We ran r2SCAN meta-GGA on PdVO4 [I41md] and found that its maximum local magnetic moment is 0.64 Bohr magnetons, its saturation magnetization is 0.00 T and its magnetic energy difference ΔE = E_other − E_FM (lowest-energy other order) is -13 meV per magnetic atom.

We ran r2SCAN+U on Mo2LaO6 [P2_1] and found that its maximum local magnetic moment is 1.05 Bohr magnetons, its saturation magnetization is 0.00 T and its magnetic energy difference ΔE = E_other − E_FM (lowest-energy other order) is -3 meV per magnetic atom.

We ran r2SCAN meta-GGA on Ga3Y3Si [Imm2] (remark: the magnetic order is undecided) and found that its maximum local magnetic moment is 0.12 Bohr magnetons, its saturation magnetization is 0.05 T and its spin polarization ratio at the Fermi energy (absolute value) is 8 %.

When Al2CoFe2B2 [Cmmm] is calculated with r2SCAN meta-GGA (remark: the magnetic order is undecided), the maximum local magnetic moment is 1.82 Bohr magnetons, the saturation magnetization is 0.00 T, the spin polarization ratio at the Fermi energy (absolute value) is 0.00 % and the magnetic energy difference ΔE = E_other − E_FM (lowest-energy other order) is -1 meV per magnetic atom.

When VSr2O4 [Fd-3m] is calculated with HSE06 hybrid DFT (remark: the magnetic order is undecided), the maximum local magnetic moment is 0.75 Bohr magnetons and the saturation magnetization is 0.00 T.

We ran r2SCAN meta-GGA on CrTa7 [R-3m] and found that its maximum local magnetic moment is 2.65 Bohr magnetons, its saturation magnetization is 0.00 T, its spin polarization ratio at the Fermi energy (absolute value) is 0.00 % and its magnetic energy difference ΔE = E_other − E_FM (lowest-energy other order) is -155 meV per magnetic atom.

We ran r2SCAN meta-GGA on Rh6FeMg5 [P4/mmm] and found that its maximum local magnetic moment is 3.46 Bohr magnetons, its saturation magnetization is 0.31 T, its spin polarization ratio at the Fermi energy (absolute value) is 3 % and its magnetic energy difference ΔE = E_other − E_FM (lowest-energy other order) is 18 meV per magnetic atom.

When triiron silicide [I-42m] is calculated with r2SCAN meta-GGA, the maximum local magnetic moment is 2.73 Bohr magnetons, the saturation magnetization is 1.77 T, the spin polarization ratio at the Fermi energy (absolute value) is 56 % and the magnetic energy difference ΔE = E_other − E_FM (lowest-energy other order) is 110 meV per magnetic atom. As measured, Fe3Si (DO3 ordered, Fm-3m) has an ordered moment of 1.35 μB (for Fe, polarized neutron diffraction). As measured, Fe3Si (Fm-3m) has a saturation magnetisation of 1.24 T.

We ran r2SCAN meta-GGA on Fe8Mn [I4/mmm] and found that its maximum local magnetic moment is 3.56 Bohr magnetons, its saturation magnetization is 1.84 T, its spin polarization ratio at the Fermi energy (absolute value) is 54 % and its magnetic energy difference ΔE = E_other − E_FM (lowest-energy other order) is -14 meV per magnetic atom.

When MoMn2CaBa4O12 [R3m] is calculated with r2SCAN+U, the maximum local magnetic moment is 2.54 Bohr magnetons, the saturation magnetization is 0.00 T and the magnetic energy difference ΔE = E_other − E_FM (lowest-energy other order) is -13 meV per magnetic atom.

When Al2Ca6O [C2/m] is calculated with r2SCAN meta-GGA (remark: the magnetic order is undecided), the maximum local magnetic moment is 0.03 Bohr magnetons, the saturation magnetization is 0.05 T and the spin polarization ratio at the Fermi energy (absolute value) is 2 %.

When La6P5 [C2/m] is calculated with r2SCAN meta-GGA, the maximum local magnetic moment is 0.03 Bohr magnetons, the saturation magnetization is 0.04 T and the spin polarization ratio at the Fermi energy (absolute value) is 8 %.

We ran r2SCAN meta-GGA on PbMnO4B [Pnma] and found that its maximum local magnetic moment is 3.25 Bohr magnetons, its saturation magnetization is 0.54 T and its magnetic energy difference ΔE = E_other − E_FM (lowest-energy other order) is 3 meV per magnetic atom.

When Sn3Mn2O8 [C2/m] is calculated with r2SCAN+U, the maximum local magnetic moment is 4.14 Bohr magnetons, the saturation magnetization is 0.00 T and the magnetic energy difference ΔE = E_other − E_FM (lowest-energy other order) is -1 meV per magnetic atom.

When Sc6Fe2Hg [Immm] is calculated with r2SCAN meta-GGA, the maximum local magnetic moment is 2.25 Bohr magnetons, the saturation magnetization is 0.06 T, the spin polarization ratio at the Fermi energy (absolute value) is 26 % and the magnetic energy difference ΔE = E_other − E_FM (lowest-energy other order) is 15 meV per magnetic atom.

We ran r2SCAN meta-GGA on Ru2EuAs2 [I4/mmm] and found that its maximum local magnetic moment is 6.82 Bohr magnetons, its saturation magnetization is 0.86 T, its spin polarization ratio at the Fermi energy (absolute value) is 32 % and its magnetic energy difference ΔE = E_other − E_FM (lowest-energy other order) is 10 meV per magnetic atom. Measurements on it find a saturation moment per atom of 1.352 μB (polycrystal, 2 K, SQUID magnetometry in 10 kOe).

We ran r2SCAN+U on La438 [I4/mmm] and found that its maximum local magnetic moment is 1.39 Bohr magnetons, its saturation magnetization is 0.00 T and its magnetic energy difference ΔE = E_other − E_FM (lowest-energy other order) is -64 meV per magnetic atom.

We ran r2SCAN+U on Ti4Cu3O12 [Immm] and found that its maximum local magnetic moment is 0.69 Bohr magnetons.

When InMoO4 [Cmmm] is calculated with r2SCAN+U (remark: the magnetic order is undecided), the maximum local magnetic moment is 0.56 Bohr magnetons, the saturation magnetization is 0.16 T and the magnetic energy difference ΔE = E_other − E_FM (lowest-energy other order) is 0.0 meV per magnetic atom.

When RuNiNd [Imma] is calculated with r2SCAN meta-GGA (remark: 4f moments left out; the magnetic order is undecided), the maximum local magnetic moment is 0.17 Bohr magnetons, the saturation magnetization is 0.04 T, the spin polarization ratio at the Fermi energy (absolute value) is 11 % and the magnetic energy difference ΔE = E_other − E_FM (lowest-energy other order) is 2 meV per magnetic atom.

We ran r2SCAN+U on CrFe3Zn2O8 [R-3m] and found that its maximum local magnetic moment is 4.01 Bohr magnetons, its saturation magnetization is 0.94 T and its magnetic energy difference ΔE = E_other − E_FM (lowest-energy other order) is -28 meV per magnetic atom.

When BaGdCl5 [C2/c] is calculated with r2SCAN+rVV10 (remark: the magnetic order is undecided), the maximum local magnetic moment is 6.96 Bohr magnetons, the saturation magnetization is 0.46 T and the magnetic energy difference ΔE = E_other − E_FM (lowest-energy other order) is 0.0 meV per magnetic atom.

We ran r2SCAN+U on TaFeBa4O8 [Cmmm] and found that its maximum local magnetic moment is 4.00 Bohr magnetons, its saturation magnetization is 0.00 T and its magnetic energy difference ΔE = E_other − E_FM (lowest-energy other order) is -13 meV per magnetic atom.

When Ni8MnMg3 [R3m] is calculated with r2SCAN meta-GGA (remark: the magnetic order is undecided), the maximum local magnetic moment is 4.04 Bohr magnetons, the saturation magnetization is 0.57 T, the spin polarization ratio at the Fermi energy (absolute value) is 51 % and the magnetic energy difference ΔE = E_other − E_FM (lowest-energy other order) is 2 meV per magnetic atom.

We ran r2SCAN+rVV10 on CoFe7 [P4/mmm] and found that its maximum local magnetic moment is 2.81 Bohr magnetons, its saturation magnetization is 2.57 T, its spin polarization ratio at the Fermi energy (absolute value) is 58 % and its magnetic energy difference ΔE = E_other − E_FM (lowest-energy other order) is 180 meV per magnetic atom.

When K3MoF6 [Fm-3m] is calculated with r2SCAN+U (remark: the magnetic order is undecided), the maximum local magnetic moment is 1.72 Bohr magnetons, the saturation magnetization is 0.19 T and the magnetic energy difference ΔE = E_other − E_FM (lowest-energy other order) is 0.0 meV per magnetic atom.

We ran r2SCAN meta-GGA on MgCu2-type Al2Gd and found that its maximum local magnetic moment is 7.34 Bohr magnetons, its saturation magnetization is 1.44 T, its spin polarization ratio at the Fermi energy (absolute value) is 11 % and its magnetic energy difference ΔE = E_other − E_FM (lowest-energy other order) is 21 meV per magnetic atom. Experiment gives it a saturation moment per atom of 2.3 μB (MgCu2 type (C15), 0 K).

We ran r2SCAN meta-GGA on TlFe2Sc6 [Immm] and found that its maximum local magnetic moment is 2.20 Bohr magnetons, its saturation magnetization is 0.07 T, its spin polarization ratio at the Fermi energy (absolute value) is 6 % and its magnetic energy difference ΔE = E_other − E_FM (lowest-energy other order) is 17 meV per magnetic atom.

We ran r2SCAN+U on Ti6Sr2O13 [C2/m] and found that its maximum local magnetic moment is 0.47 Bohr magnetons, its saturation magnetization is 0.00 T and its magnetic energy difference ΔE = E_other − E_FM (lowest-energy other order) is -59 meV per magnetic atom.

We ran r2SCAN meta-GGA on IrCaF6 [R-3] (remark: the magnetic order is undecided) and found that its maximum local magnetic moment is 0.52 Bohr magnetons, its saturation magnetization is 0.10 T and its magnetic energy difference ΔE = E_other − E_FM (lowest-energy other order) is 0.0 meV per magnetic atom.

When Nb2MnMg2O8 [C2/c] is calculated with r2SCAN+U, the maximum local magnetic moment is 4.20 Bohr magnetons, the saturation magnetization is 0.00 T and the magnetic energy difference ΔE = E_other − E_FM (lowest-energy other order) is -2 meV per magnetic atom.

When Ti2MgO4 [I4_1/a] is calculated with r2SCAN+U, the maximum local magnetic moment is 0.66 Bohr magnetons, the saturation magnetization is 0.00 T and the magnetic energy difference ΔE = E_other − E_FM (lowest-energy other order) is -10 meV per magnetic atom.